{"formula": "V5Ru", "sg": "Cmmm", "xc": "HSE06", "calculated bandgap [eV]": 0.00}
{"formula": "tetragonal Hf2AuIn", "sg": "I4/mmm", "xc": "r2SCAN", "formation energy [eV per atom]": -0.35}
{"formula": "orthorhombic zirconium oxide (ZrO2)", "sg": "Pnma", "xc": "MACE-MPA-0 (machine-learned potential)", "V/N [Å^3/atom]": 15.3, "measured": "ZrO2 (P21/c): volume = 11.70 Å³/atom (diffraction)"}
{"formula": "tetragonal Co4CuAg", "sg": "P4/nmm", "case": "superlattice period 2 + 2", "xc": "PBEsol", "calculated bandgap [eV]": 0.00}